Simulation summary

| crystal | symmetry | system | theory | average volume per atom [Å³ per atom] | observed |
|---|---|---|---|---|---|
| ZrTaIr2SnSb | P-4m2 | - | DFT (PBEsol) | 20 | - |
| Li14Pt5B10C10 | P-3m1 | no spin | r2SCAN+D4 | 9 | - |
| Mg16NiTi15O48 | R3 | - | DFT (r2SCAN) | 10 | - |
| HfTaN3 | Pnma | - | DFT (r2SCAN) | 10 | - |
| InS | C2/c | no spin | r2SCAN+rVV10 | 26 | InS (Pnnm): volume = 23.29 Å³/atom (diffraction) |
| PbTiO4 | Cmmm | - | r2SCAN+rVV10 | 12 | - |
| Ag15CuCd8Ge8OSe31 | P1 | - | HSEsol | 25 | - |
| TiW | Pm-3m | - | DFT (r2SCAN) | 16 | - |
| Ba2MnO3 | C2/c | - | r2SCAN+U | 18 | Ba2MnO3 (Cc): volume = 17.88 Å³/atom (diffraction) |
| MoN | P63/mmc | - | DFT (r2SCAN) | 10 | MoN (P63mc): volume = 10.01 Å³/atom (diffraction) |
| NiIr2Sn3 | Cmmm | - | DFT (r2SCAN) | 19 | - |
| NaBaBi(BO3)2 | R-3 | - | r2SCAN+rVV10 | 13 | - |